First-principles data

## ordered ZnS$_{0.5}$Se$_{0.5}$ (R3m), V$_{\mathrm{S}}^{×}$, 28-atom simulation cell
PBE0@PBE results
calculated widest gap near the Fermi level: 3.290 eV
calculated gap between filled and empty levels: 3.290 eV

## HfTiZr2O8 (Fmm2)
r2SCAN+D3(BJ)-ATM results
calculated widest gap near the Fermi level: 3.907 eV
calculated gap between filled and empty levels: 3.907 eV

## SiC (I$\bar{4}$m2), B$_{\mathrm{C}}$, doped at 1 in 16, biaxially strained by +1% in the (001) plane
PBEsol0 results
remark: doubtful: the moment doesn't fit the electron count, so bands are partly filled on this k-mesh
calculated widest gap near the Fermi level: 1.457 eV
calculated gap between filled and empty levels: 0.000 eV
net spin moment of the cell: 0.752 μB
largest spin moment on one atom: 0.117 μB
experimental value: undoped SiC (6H, P63mc): band gap = 3.0 eV (UV-Vis-NIR transmission)

## GaAl$_{5}$P$_{6}$ (Cm)
HSE06 results
calculated widest gap near the Fermi level: 2.764 eV
calculated gap between filled and empty levels: 2.764 eV

## W$_{2}$Mo$_{2}$S$_{5}$Se$_{3}$ (P3m1)
LDA results
calculated widest gap near the Fermi level: 0.622 eV
calculated gap between filled and empty levels: 0.622 eV

## InGaAlN$_{3}$ (Cm), +1.5% biaxial strain in the (11$\bar{2}$0) plane
r2SCAN+D3(BJ) results
calculated widest gap near the Fermi level: 1.622 eV
calculated gap between filled and empty levels: 1.622 eV

## Si3Ge5 (P-43m), neutral Ge vacancy (next to 4 Ge), 32-atom cell
r²SCAN results
calculated widest gap near the Fermi level: 0.256 eV
calculated gap between filled and empty levels: 0.000 eV

## BaPbTi2O6 (Imm2), neutral Ti vacancy, 30-atom cell
HSE06 results
calculated widest gap near the Fermi level: 1.555 eV
calculated gap between filled and empty levels: 1.536 eV

## ordered Ge$_{0.5}$Si$_{0.5}$O$_{2}$ (P2$_{1}$)
r²SCAN results
calculated widest gap near the Fermi level: 4.791 eV
calculated gap between filled and empty levels: 4.791 eV

## InB2N3, neutral N vacancy in a sheet, 24-atom cell
HSE06@PBE results
remark: doubtful
calculated widest gap near the Fermi level: 1.629 eV

## GaAlO3 (R32), Co substituting for Ga, 12.5% Co
PBEsol results
calculated widest gap near the Fermi level: 1.661 eV
calculated gap between filled and empty levels: 1.661 eV
experimental value: GaAlO3 (alloy, R-3c): band gap = 6.45 eV (film, XPS energy-loss onset)

## SiO$_{2}$ (C2), H$_{\mathrm{O}}$ (site 3 of 5), 1 out of 16
HSE06@PBE results
calculated widest gap near the Fermi level: 3.273 eV
calculated gap between filled and empty levels: 2.926 eV
net spin moment of the cell: 1 μB
largest spin moment on one atom: 0.290 μB
experimental value: undoped SiO2 (amorphous, fused silica): band gap = 9.0 eV (298 K)